We ran GGA-PBE on rhombohedral PtS8Sn3 (R-3m) (remark: doubtful) and found that its low-frequency dielectric constant is 13.2.
When cubic O6PbSnSr2 (Fm-3m) is calculated with WC (remark: doubtful: it includes the strain energy of another functional's geometry), the formation energy per atom is -1.97 eV/atom.
When Mg3ZnO4 (Cmmm) (-1% biaxial strain in the (001) plane) is calculated with MACE-MPA-0 (machine-learned potential), the lowest ω_opt(Γ) (< 0 if imaginary) is 146.3 cm^-1.
We ran non-SCC DFTB (tight binding) on hexagonal diamond (carbon) ((0001) biaxial strain, ε = +1.6%) and found that its cell volume per atom is 5.9 Å³ per atom. When unstrained C (P63/mmc) is measured, the volume is 5.56 Å³/atom (diffraction).
When orthorhombic ordered Hf0.5Ti0.5Se2 (Cmmm) is calculated with r²SCAN, the unit-cell edge length a is 8.835 Å, the unit-cell edge length b is 8.921 Å, the cell length c is 3.707 Å, the theoretical density is 6.163 g/cm³ and the average nearest-neighbor distance ⟨dNN⟩ is 2.557 Å.
We ran GGA-PBEsol on paraelectric LiNbO3 (R-3c) (-1.5% biaxial strain in the (0001) plane) and found that its ΔE vs. the undeformed cell is 4.755 meV atom⁻¹ and its mean in-plane stress σ∥ (positive = tensile) is -4.518 GPa.
When trigonal ordered Si1.5Ge0.5C (P3m1) is calculated with PET-MAD-S 1.6 (machine-learned potential), the cell volume per atom is 13.1 Å³ per atom.
When monoclinic O6Sc2SiZn (P21/c) is calculated with WC (remark: doubtful: it includes the strain energy of another functional's geometry), the formation energy per atom is -2.91 eV/atom.
When rhombohedral C5Si3W2 (R3m) (-2% strain applied along the [0001] axis) is calculated with GGA-PBEsol, the unit-cell edge length a is 3.114 Å, the cell length c is 39.82 Å, the theoretical density is 7.629 g/cm³, the average nearest-neighbor distance ⟨dNN⟩ is 1.916 Å, the shortest C–X distance (X in the first shell) is 1.875 Å and the maximum first-shell C–neighbour separation r_max is 2.076 Å.
We ran r2SCAN+D3(BJ) on trigonal Ga8N5P3 (P3m1) and found that its cell volume per atom is 16.6 Å³ per atom.
We ran GGA-PBE on tetragonal AgAs4CuLa2 (P-4m2) and found that its formation energy per atom is -0.83 eV/atom.
We ran GGA-PBE on monoclinic Ni3Pt (C2/m) and found that its density of electronic states g(E) within roughly 0.2 eV on either side of the Fermi level is 1.646 states/eV per atom, its spin polarization around the Fermi energy is -68.58 % and its largest local magnetic moment (spin contribution) is 0.702 Bohr magnetons.
When hexagonal ordered Sn0.5Ge0.5 (P63mc) is calculated with GGA-PBE, the cell volume per atom is 29.8 Å³ per atom.
We ran DFT-LDA on tetragonal ordered In0.5Ga0.5N (P-4m2) and found that its cell volume per atom is 13.1 Å³ per atom.
When orthorhombic Cu3LiO8 (Amm2) is calculated with GGA-PBEsol, the lowest ω_opt(Γ) (< 0 if imaginary) is 59.98 cm^-1.
When HfZr3C3N (R3m) (+2.4% biaxial strain in the (0001) plane) is calculated with AM05, the density of electronic states g(E) within roughly 0.2 eV on either side of the Fermi level is 0.155 states/eV per atom.
When orthorhombic ordered Sn0.5Si0.5O2 (Pmn21) ((100)-plane biaxial strain: +1.5%, cell clamped out of plane) is calculated with GGA-PBEsol (remark: without LO-TO splitting), the top zone-centre optical mode is 820 cm^-1.
When Zr4Cr3N7 (C2/m) is calculated with GGA-PBEsol, the cell volume per atom is 10.6 Å³ per atom.
We ran DFT-LDA on cubic Fe2La (Fd-3m) (ferromagnetic (001) sheets with alternating magnetization) and found that its magnetic moment is 0.00 μB/atom.
We ran GGA-PBE on Y9Sc2InN12 (C2/m) and found that its unit-cell edge length a is 5.924 Å, its unit-cell edge length b is 10.26 Å, its cell length c is 11.28 Å, its theoretical density is 5.770 g/cm³, its average nearest-neighbor distance ⟨dNN⟩ is 2.380 Å and its β (conventional cell) is 100.1 °.
We ran HSE06@PBE on orthorhombic PbZrO3 (lead zirconate) (Amm2) ((001) biaxial strain, ε = -1.6%) and found that its calculated direct band gap is 3.980 eV.
We ran DFT-LDA on hexagonal HfN2V (P-6m2) and found that its density of electronic states g(E) within roughly 0.2 eV on either side of the Fermi level is 0.423 states/eV per atom and its mean magnitude of the group velocity on the Fermi surface is 3.396 10⁵ m/s.
We ran GGA-PBE on AgCu4As3S4 (Pm) (+1.5% biaxial strain in the (001) plane) and found that its density of electronic states g(E) within roughly 0.4 eV on either side of the Fermi level is 0.334 states/eV per atom, its ΔE vs. the undeformed cell is 2.374 meV atom⁻¹ and its mean in-plane stress σ∥ (positive = tensile) is 1.264 GPa.
When Co3N (P6322) is calculated with SevenNet-0 (machine-learned potential), the cell volume per atom is 9.8 Å³ per atom.
When orthorhombic ordered AlP0.25As0.75 (Pmm2) ((001) biaxial strain, ε = +1%) is calculated with CHGNet 0.3.0 (machine-learned potential), the cell volume per atom is 22.8 Å³ per atom.
We ran DFT-LDA on orthorhombic Al4BiSb3 (Pmm2) and found that its hole effective mass (harmonic mean over directions) is 0.154 m_e.
We ran AM05 on rock salt barium selenide and found that its conduction-band effective mass is 0.41 m_e.
When rock salt yttrium nitride is calculated with GW (G0W0@PBE), the calculated VBM–CBM gap is 0.69 eV. In experiments on it, the band gap is 1.5 eV.
We ran GGA-PBEsol on cubic PtTe (Fm-3m) and found that its density of electronic states g(E) within roughly 0.2 eV on either side of the Fermi level is 0.529 states/eV per atom and its mean magnitude of the group velocity on the Fermi surface is 11.33 10⁵ m/s.
When hexagonal BaSrTe6Zr2 (P-6m2) is calculated with optB88-vdW, the cell volume per atom is 34.8 Å³ per atom.
When orthorhombic GeSb2Se2Te2 (Pmm2) is calculated with PET-OMAD-S (machine-learned potential), the formation energy per atom is -0.07 eV/atom.
We ran PET-OMAD-S (machine-learned potential) on cubic GaLaSe3 (Pm-3m) and found that its shear modulus (VRH average) is 25.76 GPa, its VRH-averaged elastic modulus E is 68.57 GPa, its total energy with respect to the R-3c structure is 219.4 meV atom⁻¹, its Poisson's ratio (Hill) is 0.331, its longitudinal sound velocity vl (polycrystalline) is 4.100 km/s and its speed of sound (shear waves, polycrystal) is 2.061 km/s.